First-principles data

delta-aluminum oxide hydroxide (Pmn21); DFT-LDA; lattice constant a: 2.812 Å; lattice constant b: 4.144 Å; lattice constant c: 4.655 Å [lab value: a = 2.83 Å (single crystal, 295 K, single-crystal X-ray diffraction, on the paper's own axes)]
BaY2CuO5 (Pnma); r2SCAN+D4; volume: 13.6 Å³ per atom [lab value: volume 13.65 Å³/atom (diffraction)]